{"compound": "chalcopyrite GaCuSe2", "space_group": "I-42d, tetragonal", "system": "geometry optimized with r2SCAN", "method": "G₀W₀@r2SCAN, plus r2SCAN's shift by spin-orbit coupling", "calculated band gap [eV]": 1.31, "observed": "band gap 1.6 eV"}
{"compound": "Na6OsO6(O2)", "space_group": "P-1", "method": "HSE06", "calculated band gap [eV]": 0.72}
{"compound": "Ruddlesden-Popper TiSr2O4", "space_group": "I4/mmm, tetragonal", "method": "GW (G₀W₀@r2SCAN)", "calculated band gap [eV]": 3.79, "observed": "band gap 3.5 eV (powder, UV-Vis against BaSO4)"}
{"compound": "Th2Cu3K3S7", "space_group": "Cmcm, orthorhombic", "system": "geometry optimized with r2SCAN", "method": "G₀W₀@HSE06", "calculated band gap [eV]": 2.89, "observed": "optical gap 2.49 eV (at an unstated temperature, by optical spectroscopy)"}